First-principles data

Li3Sc3Ag3AlGa2 (Imm2) was studied in PBEsol, where its incompressibility equals 83 GPa. Te (R-3) (at 1.5 GPa) was studied in HSE06 (remark: without LO-TO splitting), where its ω_max(Γ) equals 149 cm-1. Measurements on Te (P3221) at ambient pressure find a highest zone-centre phonon of 141 cm⁻¹ (Raman at room temperature). Within mBJ, monoclinic AlInB2PAs3 (Cm, No. 8) is found to have a hole effective mass (harmonic mean over directions) of 0.284 m0. Within r²SCAN, rhombohedral SrIrNiZn (R3m, No. 160) is found to have a DOS near EF (about ±0.2 eV) of 0.523 states/eV per atom, a ⟨vF⟩ of 3.917 10⁵ m/s, a direction-averaged Drude plasma frequency of 3.623 eV, a bare in-plane plasma frequency ωp,ab of 4.144 eV, a free-carrier plasma energy in the c direction of 2.245 eV and an orientationally averaged ρλ figure of merit of 17.26 10⁻¹⁶ Ω m². CaMgTl2Br6 (R-3) was studied in PBEsol, where its relative permittivity εr (electronic contribution, averaged over directions) equals 4.044, its direction-averaged n(0) equals 2.011 and its birefringence Δn (ne − no) equals -0.060. Within PBEsol0, tetragonal CsRbCd2As2 (P4mm, No. 99) is found to have a calculated Eg (direct) of 1.397 eV. Within PBEsol+U, MgZn2Al2O6 (R3m) is found to have an average electron effective mass of 0.31 m0. Within MGGAC, monoclinic B2Cl3I3 (Pm, No. 6) is found to have a calculated Eg (direct) of 4.227 eV. Within HSE06, tetragonal NaBaAgHfSe4 (I-4, No. 82) is found to have an average electron effective mass of 0.55 m0. Within HSE06, triclinic Y2W2O9 (P-1, No. 2) is found to have a calculated electronic band gap of 4.4 eV. Within r²SCAN, monoclinic Hg3Zn2STe4 (Cm, No. 8) is found to have a lowest optical phonon frequency at Γ (imaginary shown as negative) of 16.48 cm-1. InScAl3Sb5 (Imm2) was studied in PET-OMat-S (machine-learned potential), where its GH equals 13.73 GPa, its aggregate Young's modulus Y (VRH) equals 37.30 GPa, its Poisson's ratio from the Hill-averaged bulk and shear moduli equals 0.358, its longitudinal wave velocity of the polycrystalline aggregate equals 3.787 km s⁻¹, its polycrystalline transverse sound velocity equals 1.782 km s⁻¹ and its θD^el equals 186.9 K. Within r²SCAN, tetragonal TaNb2Mo2Rh (I4mm, No. 107) is found to have a formation energy of -0.3 eV atom⁻¹. tetragonal Hf4GaPbAs6 (I-42m, No. 121) was studied in PET-OMat-S (machine-learned potential), where its mean atomic volume equals 20 A^3/atom. Within r²SCAN+SOC, trigonal In2GaAs2Sb (P3m1, No. 156) (-0.8% uniaxial strain along [0001]) is found to have a mean atomic volume of 29 A^3/atom. Within SOGGA, rhombohedral CuAlGe2O6 (R3, No. 146) (at 8 GPa) is found to have a mean atomic volume of 9 A^3/atom.